Computed values

crystal, space group, system, theory, V/N [Å³/atom], experiment
hexagonal ReScC2, No. 194, -, DFT-r2SCAN, 11, -
tetragonal In32GeBi30Te, No. 99, -, r2SCAN+rVV10, 30, -
trigonal Ti9Hf6RbC12O6, No. 162, -, DFT-r2SCAN, 13, -
Ag6Mo2O9, R-3m, -, r2SCAN+U, 15, -
triclinic Ga18Mg11S36, No. 1, -, DFT-r2SCAN, 23, -
A15 Mo3Si, -, -, DFT-r2SCAN, 15, volume 14.61 Å³/atom (diffraction)
orthorhombic Zr6Ge5, No. 72, -, DFT-r2SCAN, 19, -
monoclinic MoLi47O23N, No. 6, -, DFT-r2SCAN, 8, -
tetragonal BiRh2Y5, No. 140, -, DFT-r2SCAN, 26, -
orthorhombic Y4KGe5, No. 51, -, DFT-r2SCAN, 27, -
monoclinic WCs2O4, No. 5, -, r2SCAN+rVV10, 23, -
trigonal Li2BeC6H3, No. 165, -, r2SCAN+rVV10, 8, -
cubic SnPdLi2, No. 216, -, r2SCAN+rVV10, 16, -
triclinic Si16S31, No. 1, -, r2SCAN+rVV10, 22, -
triclinic Hg10MgEuSe4S8, No. 1, -, r2SCAN+rVV10, 26, -
orthorhombic PtScP, No. 62, -, DFT-r2SCAN, 16, -
monoclinic Pa2GeO6, No. 8, -, DFT-r2SCAN, 13, -
cubic PdBaSi, No. 198, -, DFT-r2SCAN, 25, -
NbTc2Si, P42/n, -, DFT-PBEsol, 15, -
triclinic CuBiF8, No. 2, spin-paired calculation, HSE06+D3, 14, -
Ti2W2AlC3, P63/mmc, -, DFT-PBEsol, 11, -
Y2HgTe4, Fd-3m, -, r2SCAN+rVV10, 35, -
rhombohedral Ga3Pt2La2Ba, No. 166, -, r2SCAN+rVV10, 26, -
Ag15Sn2P15N32, I-4, -, DFT-HSE06, 11, -
tetragonal PbTc2Mo7, No. 129, -, DFT-PBEsol, 16, -
BaNb2O6, C2221, -, DFT-r2SCAN, 14, volume 13.76 Å³/atom (diffraction)
Cs8Mo3AsO16, P-1, -, r2SCAN+U, 23, -
VSe2, Pnnm, -, r2SCAN+rVV10, 20, -
orthorhombic SnThTe3, No. 62, -, r2SCAN+rVV10, 39, -
monoclinic BeSi4O9, No. 9, -, DFT-HSE06, 14, -
orthorhombic CoHoC2, No. 38, -, DFT-r2SCAN, 12, -
tetragonal Al7Ag16GdB8O32, No. 82, -, DFT-r2SCAN, 11, -